Compound, Symmetry, Case, Theory, Remark, Result, experiment
3R-WS2, R3m, "-2.25% biaxial strain in the (0001) plane, other dimensions held", GW (G₀W₀@PBE), -, calculated band gap 1.3 eV, "unstrained WS2 (3R, R3m): optical gap = 2.07 eV"
MnNiZnSn, "P4mm, No. 99", -, rSCAN, -, magnetic moment 0.9 μB/atom, -
LuInGa₂O₆, "R3, No. 146", -, DFT-PBE, -, calculated band gap 2.2 eV, -
AlGa₂N₃, "P3̄m1, No. 164", -, DFT-r2SCAN, -, elastic constant C33 604.6 GPa; elastic constant C44 152.4 GPa; Poisson's ratio (Hill average) 0.214; longitudinal speed of sound in a polycrystal 8.783 km/s; transverse speed of sound in a polycrystal 5.295 km/s; elastic Debye temperature 837.2 K, -
kalsilite (KAlSiO₄), "P6₃, No. 173", -1% (0001) biaxial strain, DFT-PBEsol, -, volume 14 Å³/atom, unstrained KAlSiO4 (P63): volume = 14.35 Å³/atom (diffraction)
InGaAlN3, Cm, -, PET-MAD-S 1.6 (machine-learned potential), -, volume 12 Å³/atom, -
AlB₃N₂P₂, "P3m1, No. 156", -2.4% (0001) biaxial strain, r2SCAN+D3(BJ), -, calculated band gap 0.0 eV, -
MnCo₂NiB₄, "Pm, No. 6", -, DFT (LDA), -, magnetic moment 0.1 μB/atom, -
Pt₂Ni₂GeSi₃, "Pm, No. 6", -, LAK, doubtful: it includes the strain energy of another functional's geometry, formation energy -0.4 eV/atom, -
Li₂LaGa, "Fm3̄m, No. 225", -, DFT-PBE, -, calculated band gap 0.0 eV, -
Hf₃ZrTiN₅, "Imm2, No. 44", -, PET-OMAD-S (machine-learned potential), -, formation energy -1.9 eV/atom, -
NbMo, Pm-3m, -, DFT-PBE, -, elastic constant C44 61.26 GPa; Poisson's ratio (Hill average) 0.335; longitudinal speed of sound in a polycrystal 5.902 km/s; transverse speed of sound in a polycrystal 2.943 km/s; elastic Debye temperature 383.9 K, "Nb0.5Mo0.5 (alloy, bcc, Im-3m): Debye temperature = 380 K (calorimetric)"